GFN1-xTB (tight binding) run on ordered Sn0.2Si0.8C (space group Imm2, #44), -1% (001) biaxial strain finished: volume = 11 Å³ per atom
r2SCAN meta-GGA run on HfZrN2 (space group P4/mmm), +2% uniaxial strain along [100], other dimensions held finished: mean distance to the nearest neighbour = 2.276 Å, shortest distance from Hf to its first shell of neighbours = 2.276 Å, longest distance from Hf to its first shell of neighbours = 2.297 Å
GGA-PBE run on rock-salt AgCl (space group Fm-3m, #225) finished: static permittivity = 15 [expt.: static permittivity 12.3 (at 2 MHz)]
GGA-PBEsol run on MnS (space group Cmc21, #36), +4.5% [100]/[010] shear strain (remark: doubtful) finished: mean electron mass = 2.02 electron masses
PET-OMat-S (machine-learned potential) run on TaHf2C2Si (space group P3m1) finished: lowest optical phonon at the zone centre (negative if imaginary) = 49.99 cm⁻¹
DFT-LDA run on CoPtNiSi6 (space group P3m1, #156) finished: theoretical band gap = 0.0 eV
GGA-PBEsol run on ordered Sc0.5In0.25Ga0.25N (space group P21/m, #11) finished: lattice constant a = 5.449 Å, lattice constant b = 3.153 Å, lattice constant c = 10.46 Å, density = 6.183 g/cm³, mean distance to the nearest neighbour = 2.194 Å, β of the conventional cell = 98.95 °
PET-OMat-S (machine-learned potential) run on AgZn2GaO4 (space group P2/m, #10), +1.2% axial strain in the [001] direction finished: volume = 12 Å³ per atom
PBE0@PBE run on AgZnF3 (space group Pnma, #62), at the lattice parameters of NaZnF3 finished: theoretical band gap = 4.3 eV
r2SCAN meta-GGA run on orthorhombic PdSi, pressurized to 1.5 GPa finished: density of states within about 0.2 eV of the Fermi level = 0.222 states/eV per atom
SCAN run on ScGaN2 (space group P3m1) (remark: doubtful: it includes the strain energy of another functional's geometry) finished: energy of formation = -1.2 eV per atom
GGA-PBE run on Li3Ni4NbO8 (space group C2/m, #12), collinear AFM, moments changing sign from one (010) plane to the next finished: density of states within about 0.4 eV of the Fermi level = 0.294 states/eV per atom, largest spin moment on one atom = 1.517 μB, energy relative to the ferromagnetic start = 14.39 meV per Ni atom
GGA-PBE run on ordered Ge0.8Si0.2 (space group Imma, #74), -2.25% (010) biaxial strain (remark: doubtful: it includes the strain energy of another functional's geometry) finished: energy relative to the unstrained cell = 26.24 meV/atom
MACE-MPA-0 (machine-learned potential) run on Hg3SeTe2 (space group P3m1, #156) finished: elastic constant C44 = 12.22 GPa, Poisson's ratio (Hill average) = 0.334, longitudinal speed of sound in a polycrystal = 2.766 km/s, transverse speed of sound in a polycrystal = 1.382 km/s, elastic Debye temperature = 141.0 K
GGA-PBEsol run on BaAgAs (space group P63/mmc), +3% biaxial strain in the (10-10) plane finished: volume = 28 Å³ per atom [expt.: unstrained BaAgAs (P63/mmc): volume 27.32 Å³/atom (diffraction)]
PET-OMat-S (machine-learned potential) run on In2GaAlN4 (space group Cm), +2% uniaxial strain along [100] finished: volume = 14 Å³ per atom
GGA-PBEsol run on MoCo2 (space group Fd-3m), -1.2% biaxial strain in the (001) plane (remark: doubtful) finished: energy relative to the unstrained cell = 5.144 meV/atom
rSCAN run on MoP2 (space group Cmc21, #36), +1.5% [100]/[010] shear strain finished: density of states within about 0.2 eV of the Fermi level = 0.160 states/eV per atom, energy relative to the unstrained cell = 1.318 meV/atom, shear stress = 1.915 GPa
GGA-PBEsol run on NiCu3Al4 (space group Pmmm, #47), under uniaxial strain of +3.6% in the [100] direction, other dimensions fixed (remark: doubtful: the k-mesh, or the interpolation on it, may be too coarse) finished: density of states within about 0.2 eV of the Fermi level = 0.231 states/eV per atom
GGA-PBEsol run on CsPbBr2Cl (space group P4/mmm), +1.6% biaxial strain in the (100) plane finished: volume = 40 Å³ per atom
PET-OMat-S (machine-learned potential) run on Ge8SiC (space group Imm2, #44) (remark: without LO-TO splitting) finished: top optical phonon = 475 cm⁻¹
optB86b-vdW run on fcc Ti finished: bulk modulus = 114 GPa [expt.: Ti (P63/mmc): bulk modulus 105.1 GPa (isothermal)]
PET-MAD-S 1.6+D3(BJ) (machine-learned potential) run on Mo2Se3Te (space group P3m1), +1.6% biaxial strain in the (0001) plane finished: energy relative to the unstrained cell = 5.898 meV/atom, mean in-plane stress, positive in tension = 2.721 GPa
PBE+U run on CuGaS2 (space group P63/mmc, #194) finished: mean electron mass = 0.33 electron masses [expt.: CuGaS2 (I-42d): electron mass 0.13 m_e (phase-shift-difference)]
GGA-PBEsol run on BaMnO3 (space group R3m, #160), +3% (0001) biaxial strain finished: volume = 13 Å³ per atom [expt.: unstrained BaMnO3 (P63/mmc): volume 13.54 Å³/atom (diffraction)]
DFT-LDA run on Cd3Se2S (space group Imm2, #44) finished: energy of formation = -0.6 eV per atom
r²SCAN+D4 run on MgSe (space group F-43m, #216), at the lattice parameters of MgS finished: shear modulus (Hill average) = 10.48 GPa, Young's modulus (Hill average) = 30.26 GPa, elastic constant C11 = 95.64 GPa, elastic constant C12 = 87.80 GPa, elastic constant C44 = 19.73 GPa
r2SCAN meta-GGA run on Th2BiN2 (space group I4/mmm, #139), pressurized to 4 GPa (remark: without LO-TO splitting) finished: top optical phonon = 566 cm⁻¹
GLLB-SC run on ordered Hf0.5Zr0.5O2 (space group P-4m2, #115) finished: mean electron mass = 1.10 electron masses
r2SCAN meta-GGA run on MgO (space group P42/mnm, #136) finished: elastic constant C33 = 218.6 GPa, elastic constant C44 = 48.63 GPa, Poisson's ratio (Hill average) = 0.344 [expt.: MgO (Fm-3m): Poisson's ratio 0.18 (295 K, Voigt-Reuss-Hill average of measured elastic constants)]
r2SCAN meta-GGA run on B20 RuGe finished: volume = 14 Å³ per atom
GGA-PBE run on rutile FeF2 (space group P42/mnm) (remark: not the ground state; doubtful) finished: lowest optical phonon at the zone centre (negative if imaginary) = 73.86 cm⁻¹